DFT results

r2SCAN meta-GGA run on orthorhombic MgCu2O3 (magnesium copper oxide) in Pmmn, ε_[100] = -0.5%, uniaxial (remark: doubtful: the average over energy may be far from the value at the Fermi level itself, and can even change the other way) finished: density of states N(E) averaged over approximately E_F ± 0.4 eV = 0.349 states/eV per atom
r2SCAN meta-GGA run on rhombohedral GaLuB2O6 in R-3, (0001) in-plane biaxial strain of +1.5% finished: relative change in the (0001) interplanar spacing = -1.488 %
r2SCAN meta-GGA run on Th3P4-type La3Te4, ε_[110] = +1%, uniaxial finished: volume = 32.9 A^3/atom; vs experimental value: unstrained La3Te4 (I-43d): volume = 31.79 Å³/atom (diffraction)
SevenNet-l3i5 (machine-learned potential) run on monoclinic HfZrTi2Si8 (hafnium zirconium titanium silicide) in Pm, (100) in-plane biaxial strain of -1.6% finished: volume = 15.3 A^3/atom
EAM (force field) run on ZrTaCoNi3 in Cm, Cm order with 42% unlike pairs finished: volume = 13.1 A^3/atom
DFT (PBEsol) run on tetragonal CoNi2Ge (cobalt nickel germanide) in P4/mmm finished: bulk elastic modulus = 221 GPa
DFT (PBEsol) run on triclinic CuCoO2 (copper cobalt oxide) in P-1, lattice parameters set to CuMnO2 values finished: avg. NN distance r_NN = 1.909 Å, mean distance between the cobalt site and the 4 closest atoms = 1.933 Å
PBEsol+SOC run on PuFe3B2 in P6/mmm (remark: doubtful) finished: net magnetization = 0.01 μ_B/atom
PBEsol+DMFT run on orthorhombic MnPt4Cd3 intermetallic in Pmmm, lattice parameters set to MnPt4Zn3 values finished: max. long-lived d moment (PM state) = 3.862 μ_B, maximum equal-time d-shell moment = 3.965 μ_B
DFT (PBEsol) run on trigonal Cr3Fe2Pt intermetallic in P3m1 finished: density of states N(E) averaged over approximately E_F ± 0.2 eV = 1.219 states/eV per atom, degree of spin polarisation around E_F = -0.79 %, largest atomic spin magnetic moment = 0.257 μ_B
MACE-MPA-0 (machine-learned potential) run on tetragonal Au3Cu intermetallic in I4/mmm finished: formation energy = -0.01 eV/atom; vs experimental value: Au3Cu (phase not stated): formation enthalpy = -16.1 kJ/mol (298 K)
DFT (PBEsol) run on rhombohedral AgGaS2 (silver gallium sulfide) in R-3m finished: calculated minimum direct band gap = 1.263 eV; vs experimental value: AgGaS2 (I-42d): band gap = 2.62 eV (298 K)
MACE-MPA-0 (machine-learned potential) run on MgAlSc8Cd2Zn4 in P2/m finished: min. optical phonon freq. at Γ (imag. as negative) = 48.60 1/cm
DFT (PBEsol) run on monoclinic Ni3Ag2IrCu9 intermetallic in Cm finished: net magnetization = 0.07 μ_B/atom
DFT (PBEsol) run on cubic RbBaRhF6 (rubidium barium rhodium fluoride) in F-43m (remark: doubtful) finished: m_h* (harmonic average over directions) = 5.962 mₑ
DFT (PBEsol) run on tetragonal Hf2FeIn intermetallic in P4/mmm (remark: without LO-TO splitting) finished: highest phonon wavenumber at q = 0 (without LO–TO splitting) = 199 1/cm
r2SCAN meta-GGA run on Zr3TiNb2Ge4 in Amm2 finished: volume = 18.0 A^3/atom
TPSSh run on triclinic C10H6Se2 in P-1, under an applied pressure of 0.5 GPa finished: calculated minimum direct band gap = 3.038 eV
r2SCAN meta-GGA run on rhombohedral In2CO in R-3m, (0001) in-plane biaxial strain of +0.8% finished: relative change in the (0001) interplanar spacing = -0.505 %
mBEEF run on monoclinic Fe5Co2 intermetallic in C2/m finished: density of states N(E) averaged over approximately E_F ± 0.2 eV = 0.397 states/eV per atom, degree of spin polarisation around E_F = -31.26 %, largest atomic spin magnetic moment = 2.687 μ_B
DFT (PBEsol) run on stannite Cu2MnSnS4 in I-42m, -0.5% uniaxial strain along [001] finished: volume = 19.6 A^3/atom
r2SCAN meta-GGA run on Bi2GeO5 in Cmc21 finished: electron band mass = 0.50 mₑ
r2SCAN meta-GGA run on SrBa3Au4 in P3m1, on the lattice of SrCa3Au4 finished: elastic constant C33 = 10.62 GPa, elastic constant C44 = 13.06 GPa, Poisson's ratio ν_H in the Hill approximation = 0.340, v_L (polycrystal) = 2.132 km s⁻¹, v_t (polycrystal) = 1.050 km s⁻¹, elastic Debye temperature θ_D = 112.2 K
HSE06 hybrid DFT run on monoclinic NbMoAs4 (niobium molybdenum arsenide) in P2/m, shear strain of +1.5% between the [010] and [001] directions finished: calculated band-gap energy = 0.00 eV
MACE-MPA-0 (machine-learned potential) run on rhombohedral Hg3Be2SSe4 in R3m finished: formation energy = -0.29 eV/atom
r2SCAN meta-GGA run on orthorhombic Mo11Cr intermetallic in Cmmm finished: crystal density = 9.972 g/cm³, avg. NN distance r_NN = 2.692 Å, a-axis lattice constant = 4.431 Å, cell length b = 13.28 Å, c = 6.269 Å, mean distance between the Mo site and its first-shell neighbors = 2.836 Å
WC run on monoclinic PbCr2O5 (lead chromium oxide) in P21/m (remark: not the ground state; doubtful: it includes the strain energy of another functional's geometry) finished: formation energy = -1.75 eV/atom
WC run on hexagonal MnMoP2 (manganese molybdenum phosphide) in P63/mmc finished: net magnetization = 0.35 μ_B/atom
HSE12s run on tetragonal SrAu2Al2 intermetallic in P4/nmm finished: calculated band-gap energy = 0.00 eV
DFT (PBEsol) run on monoclinic Co5Cu intermetallic in P2/m, (010) in-plane biaxial strain of -3% finished: density of states N(E) averaged over approximately E_F ± 0.2 eV = 1.019 states/eV per atom, degree of spin polarisation around E_F = -66.99 %, largest atomic spin magnetic moment = 1.556 μ_B, average in-plane stress (tensile positive) = -13.84 GPa
WC run on infinite-layer CuSrO2 in P4/mmm, -3.6% (100) biaxial strain, out-of-plane dimension fixed finished: density of states N(E) averaged over approximately E_F ± 0.2 eV = 0.173 states/eV per atom, mean Fermi speed = 6.863 10⁵ m/s
DFT-LDA run on Heusler Co2MnSi in Fm-3m, (111) in-plane biaxial strain of +2% finished: calculated band-gap energy = 0.00 eV; vs experimental value: unstrained Co2MnSi (full-Heusler, Fm-3m): band gap = 0 eV (metallic, no gap)